DFT results

Calculations on MoO3 (Cmcm) with rev-vdW-DF2 yield a lattice parameter a of 3.768 Å, a unit-cell parameter b of 14.42 Å, a c-axis length of 3.748 Å, a ρ_calc of 4.697 g cm⁻³, an avg. NN distance r_NN of 1.802 Å and a shortest Mo nearest-neighbour distance of 1.679 Å. As measured, MoO3 (Pnma) has a density of 4.7 g/cm³ (given as relative density). With PBE+U, we obtain for KMn4Fe3O12 (Im-3) a formation enthalpy of -1.72 eV per atom. With PW91, we obtain for NiAs-type NiTe (P63/mmc) (+0.5% biaxial strain in the (0001) plane) a lowest zone-center optical phonon frequency (negative if imaginary) of 79.60 cm⁻¹. With HSE06@PBE, we obtain for Mg3Cd4SeTe6 (Cm) (+2% biaxial strain in the (001) plane, other dimensions held) a theoretical energy gap of 1.90 eV. Calculations on ScGa3O6 (R3) with PBEsol yield a V/N of 10.5 Å³ per atom. With PBE, we obtain for Sb2Ga3AlP6 (P1) a V/N of 22.2 Å³ per atom. With PET-OMat-S (machine-learned potential), we obtain for silver chloride (Pm-3m) a V/N of 20.1 Å³ per atom. In the lab, AgCl (Fm-3m) shows a volume of 21.33 Å³/atom (diffraction). Calculations on Sc4IrCuAl2 (R-3m) with SevenNet-0 (machine-learned potential) yield a V/N of 18.4 Å³ per atom. With PBEsol, we obtain for EuCaTi2O6 (P4/mmm) a formation enthalpy of -3.26 eV per atom. Calculations on ErMn2BSi (Cmcm) with PBE yield a formation enthalpy of -0.41 eV per atom. With PBE, we obtain for RuFeCTe (Pmn2_1) a net magnetization of 0.00 Bohr magnetons per atom. Calculations on MoMn (Cmmm) (-0.5% uniaxial strain along [100]) with PBEsol yield a near-Fermi-level density of states (DOS, window half-width ≈ 0.2 eV) of 1.010 states/eV per atom, an average band velocity magnitude at E_F of 4.215 10⁵ m/s, a spin polarization ratio near the Fermi energy of 39.32 %, a largest atomic spin magnetic moment of 1.518 μ_B, an elastic strain energy of 0.198 meV atom⁻¹ and an axial stress under uniaxial loading (tensile positive) of -0.929 GPa.